Simulation summary

## Na₂K₂OI₂ (I4/mmm)
PBE0 results
calculated E_gap: 3.43 eV

## SrCu2Sb2 (P4/nmm), (100) surface, 11.5 Å film
PBE+D3(BJ) results
calculated E_gap: 0.00 eV
lab value: bulk SrCu2Sb2 (P4/nmm): band gap 0 eV (a metal, no gap)

## 9R-ZnS (112̄0), 3.7 Å thin film
HSE06 results
calculated E_gap: 4.29 eV
lab value: bulk ZnS (zincblende, F-43m): band gap 3.66 eV (300 K, direct)

## alpha-cristobalite-like CO2 (P41212), (001) surface, 4.2 Å film
HSE06 results
calculated E_gap: 7.47 eV

## gamma-CuI (F-43m), (110) surface, 14.7 Å film
HSE03 results
calculated E_gap: 2.65 eV
lab value: bulk CuI (F-43m): band gap 2.9 eV (298 K, direct)

## MgCd4S4Te (I-4m2), (100) surface, 8.6 Å film
WC results
calculated E_gap: 1.26 eV

## InTe (R3m), 2D sheet, number of layers: 1
PBE0@PBE results
calculated E_gap: 2.86 eV
lab value: InTe (P63/mmc): band gap 1.8 eV (film, 2 layers, scanning tunnelling spectroscopy)

## HfO₂, thin film exposing the (100) face, thickness t ≈ 7 Å
HSE06 results
calculated E_gap: 5.25 eV

## ZrSSe (P3̄m1)
LDA (VWN) results
calculated E_gap: 0.29 eV
lab value: band gap 1.46 eV (single crystal, n-type, approximate)

## GeSi₃ (112̄0) (P3m1), 11.7 Å film with H-terminated surfaces
PBE0@PBE results
calculated E_gap: 2.37 eV

## Sn₄Pt (001) (Ccce), 6.5 Å thin film
PBE results
calculated E_gap: 0.00 eV
lab value: bulk Sn4Pt (orthorhombic Sn4Pt type, Ccce): band gap 0 eV (metallic, no gap)

## TiZrSr₂O₆ (Pmm2)
PBE results
calculated E_gap: 2.51 eV

## TiHf₂Se₆ (C2/m), 2D sheet, number of layers: 1
rev-vdW-DF2 results
remark: doubtful: the gap is so narrow that the bands may be crossed or inverted
calculated E_gap: 0.04 eV

## YLuO₃ (P3m1)
RPBE results
calculated E_gap: 4.45 eV

## NiCoSi (Pnma)
PBE results
calculated E_gap: 0.00 eV

## FeSi-type OsSi (001), 9.5 Å thin film
PBEsol results
calculated E_gap: 0.00 eV
lab value: bulk OsSi (cubic, P213): band gap 0.34 eV